Task: estimate the DFT-PBE result for AuCd-type MoPt (+2.25% biaxial strain in the (010) plane).
Answer: DOS within ~0.2 eV of EF 0.752 states/eV per atom, mean Fermi speed 3.817 10⁵ m/s, E_strained − E_unstrained 27.53 meV/atom and direction-averaged in-plane stress σip (positive for tension) 12.26 GPa

Q: What does DFT (r2SCAN) give for L11 NiCu?
A: The DOS within ~0.2 eV of EF is 0.796 states/eV per atom and the mean Fermi speed is 3.709 10⁵ m/s.

Task: estimate the PET-OMAD-S (machine-learned potential) result for wurtzite beryllium oxide.
Answer: C44 121.8 GPa, Poisson's ratio from the Hill-averaged bulk and shear moduli 0.222, polycrystalline longitudinal sound velocity 11.51 km s⁻¹, polycrystalline transverse sound velocity 6.883 km s⁻¹ and Debye temperature from elastic constants 1193 K
As measured, it has a C44 of 153 GPa (bromellite), a Poisson's ratio of 0.26 (hexagonal, ceramic, 99.5% pure), a longitudinal speed of sound of 11.5 km/s (ceramic, sample density 2.84 g/cm3, not fully dense), a transverse speed of sound of 7.03 km/s (ceramic, sample density 2.84 g/cm3, not fully dense) and a Debye temperature of 1173 K.

Task: estimate the DFT-PBEsol result for Hf2TiNbN4 [I-4m2].
Answer: DOS within ~0.2 eV of EF 0.408 states/eV per atom, isotropic shear modulus μ (Hill approximation) 168.4 GPa, E_Hill 424.4 GPa, C11 653.4 GPa, C12 118.0 GPa and C13 116.3 GPa

Task: estimate the PET-OMAD-S (machine-learned potential) result for hexagonal titanium monosulfide [P-6m2].
Answer: atomic volume 14.3 Å³/atom
Experiment gives TiS (R-3m) a volume of 14.86 Å³/atom (diffraction).

Q: What does revTPSS give for antifluorite rubidium selenide [Fm-3m]?
A: The atomic volume is 44.3 Å³/atom.
In experiments on it, the volume is 42.97 Å³/atom (diffraction).

Task: estimate the PET-OMAD-S (machine-learned potential) result for alpha-tungsten monoboride (remark: without LO-TO splitting).
Answer: ω_max(Γ) 631 cm-1

Task: estimate the DFT (LDA) result for trigonal TiHfCN [P3m1] (remark: doubtful: it includes the strain energy of another functional's geometry).
Answer: E_form -1.34 eV atom⁻¹

Task: estimate the DFT-PBE result for cubic CaPb3 [Pm-3m] (on the lattice of LaPb3) (remark: doubtful).
Answer: mean Fermi speed 4.780 10⁵ m/s

Q: What does DFT-PBE give for wurtzite zinc sulfide (-3% uniaxial strain along [0001])?
A: The electron band mass is 0.18 m_e.
When unstrained ZnS (P63mc) is measured, the electron mass is 0.28 m_e (experimental value quoted from Madelung's 1992 compilation).

Q: What does DFT-PBEsol give for rock salt barium oxide (at 1.5 GPa)?
A: The cell parameter a is 5.456 Å, the theoretical density is 6.272 g/cc, the mean nearest-neighbour distance is 2.728 Å, the minimum distance from Ba to its nearest neighbors is 2.728 Å, the largest Ba–ligand distance in the first coordination shell is 2.728 Å and the relative volume change is -1.823 %.
In the lab, BaO (Fm-3m) at ambient pressure shows a = 5.52 Å (powder, X-ray diffraction). In the lab, BaO (cubic, Fm-3m) at ambient pressure shows a density of 5.992 g/cm³ (single crystal, 298 K).

Task: estimate the DFT-PBEsol result for tetragonal TiAgAl2 [P4/mmm].
Answer: cell parameter a 4.067 Å, c 3.800 Å, theoretical density 5.539 g/cc and mean nearest-neighbour distance 2.783 Å